Crystal	Symmetry	Method	Calculated band gap [eV]	observed
alpha-BaTi(PO$_4$)$_2$	-	HSE	4.5	BaTi(PO4)2 (phase not stated): band gap 3.8 eV (298 K)
germanium arsenide	P6$_3$/m	HSE	1.9	GeAs (monoclinic layered, C2/m): band gap 0.8 eV (single crystal, 77 K, scanning tunnelling spectroscopy)
BaSe$_3$S$_4$	P$\bar{1}$	r²SCAN+rVV10	1.4	-
AgPt$_4$Te$_4$	P$\bar{3}$m1	r²SCAN+D4	0.0	-